First-principles data

When hexagonal Mo1 Pb2 (P6$_4$22, No. 181) is calculated with MACE-MPA-0 (machine-learned potential), the elastic stiffness coefficient c$_{44}$ is 36.14 GPa, the Poisson's ratio ν$_H$ in the Hill approximation is 0.310, the polycrystalline longitudinal sound velocity is 2.998 km s⁻¹, the speed of sound (shear waves, polycrystal) is 1.572 km s⁻¹ and the elastic-constant Debye temperature T$_D$ is 185.3 K. Measurements on the (110) surface of Nb (Im-3m) find a work function of 4.63 eV ((110) face). When a body-centered cubic Nb(110) slab (14.0 Å thick layer) is calculated with PBE, the electron work function is 4.54 eV. When rhombohedral Sb2 Sn1 Te4 (R$\bar{3}$m, No. 166) is calculated with optB88-vdW, the computed smallest direct gap is 0.198 eV. When a monoclinic Bi2 In2 Ni3(001) slab (C2/m, No. 12) (15.4 Å thick layer) is calculated with PBEsol, the average DOS within approximately ±0.2 eV of the Fermi level is 0.499 states/eV per atom. When Al1 N1 (phase not stated) is measured, the electron affinity is 1.9 eV (clean surface, approximate). When a cubic Al1 N1(110) slab (F$\bar{4}$3m, No. 216) (4.7 Å thick layer) is calculated with HSE03, the conduction band minimum below the vacuum level is 3.33 eV. When a two-dimensional structure of trigonal S1 Se1 Sn1 (P3m1, No. 156) (1-layer slab) is calculated with LDA (remark: doubtful), the conduction band minimum below the vacuum level is 5.58 eV. We ran SevenNet-0 (machine-learned potential) on a tetragonal Bi1 La4 Sb1(100) slab (I4mm, No. 107) (9.4 Å thick layer) and found that its surface energy σ is 0.49 J/m². When Sb2MnFeO6 (R3) is calculated with PET-OMat-S (machine-learned potential) (remark: not the ground state), the maximum zone-centre vibrational frequency of the computational cell is 604.8 cm⁻¹. When neutral $\mathrm{v_{V}}$ in hexagonal Si3 Ti3 V2 (P6$_3$/mcm, No. 193) (periodic cell with 32 atoms) is calculated with PBE, the average DOS within approximately ±0.4 eV of the Fermi level is 0.681 states/eV per atom. When neutral $\mathrm{Sn_{Pb}}$ in tetragonal O2 Pb1 Sn1 (P4mm, No. 99) (32-atom supercell, referenced to the pure elements) is calculated with rev-vdW-DF2, the ΔE$_f$ is -0.39 eV. When a trigonal Al3 As1 P2(11$\bar{2}$0) slab (P3m1, No. 156) (9.8 Å thick layer) is calculated with MACE-MPA-0 (machine-learned potential), the surface energy σ is 0.77 J/m². We ran r²SCAN+rVV10 on a neutral S vacancy (site 4 of 4) in Pb5Sn2S4Se3 (C2) (28-atom cell, from the pure elements) (remark: doubtful: it includes the strain energy of another functional's geometry) and found that its ΔE$_f$ is 2.56 eV.